Simulation summary

| formula | space group | system | method | remark | result | expt. |
|---|---|---|---|---|---|---|
| intermetallic MgZr₂Rh | #99 | [110] axis strained by +1.5%, remaining dimensions unchanged | DFT-PBEsol | - | minimum optical phonon frequency ω_min at the Γ point (imaginary modes negative) 123.5 cm⁻¹ | - |
| ordered Sb₂Te₀.₅Se₂.₅ | #8 | - | BEEF-vdW | - | calculated minimum direct band gap 0.407 eV | - |
| PdSn2 | Fm-3m | - | DFT-HSE06 | - | average volume per atom 22.5 Å³ per atom | PdSn2 (I41/acd): volume = 21.37 Å³/atom (diffraction) |
| NaLuAs₂O₇ | #5 | - | SevenNet-l3i5 (machine-learned potential) | - | minimum optical phonon frequency ω_min at the Γ point (imaginary modes negative) -27.54 cm⁻¹ | - |
| ordered Cd₀.₅Hg₀.₅S₀.₂₅Te₀.₇₅ | #156 | - | revM11 | - | calculated E_g 3.96 eV | - |
| Pb₃Sn₃S₂Se₄ | #164 | - | SG4 | - | elastic constant C44 51.46 GPa; ν (Hill average) 0.271; polycrystalline longitudinal sound velocity 3.715 km/s; aggregate shear-wave velocity V_S 2.081 km/s; Debye temperature from elastic wave velocities 232.4 K | - |
| Cd₂Sc₃InO₈ (cadmium scandium indium oxide) | #166 | - | DFT-PBEsol | - | average volume per atom 13.1 Å³ per atom | - |
| B1 MgSe | - | -2.25% uniaxial deformation along [111] | DFT-HSE06 | - | calculated E_g 2.49 eV | unstrained MgSe (zinc blende, F-43m): band gap = 4.05 eV (300 K) |
| FePb | Cmmm | - | HISS | - | DOS within ~0.4 eV of E_F 0.302 states/eV per atom; degree of spin polarisation around E_F 8.80 %; highest spin moment of any atom 3.137 μ_B | - |
| HfVSi₂O₇ | #5 | at 1.5 gigapascals | DFT-HSE06 | - | total magnetic moment per atom 0.27 μB/atom | - |
| Cd₄Se₃O | #215 | - | DFT-r2SCAN | - | average volume per atom 25.2 Å³ per atom | - |
| intermetallic Ni₄Au | #12 | - | PBEsol+SOC | - | total magnetic moment per atom 0.48 μB/atom | - |
| TiSn₃O₈ (titanium tin oxide) | #21 | - | DFT-HSE06 | - | average volume per atom 13.0 Å³ per atom | - |
| ordered Sn₀.₂Si₀.₈ | #12 | - | DFT (LDA) | - | E_f 0.08 eV/atom | - |
| ordered PbS₀.₅Se₀.₂₅Te₀.₂₅ | #99 | +3% uniaxial deformation along [100] | DFT-PBEsol | - | E_strain 4.276 meV atom⁻¹; uniaxial stress (+ tensile, − compressive) 1.437 GPa | - |
| intermetallic W₂TaMo₃ | #99 | - | PET-OMat-S (machine-learned potential) | without LO-TO splitting | ω_max(Γ) 259 cm⁻¹ | - |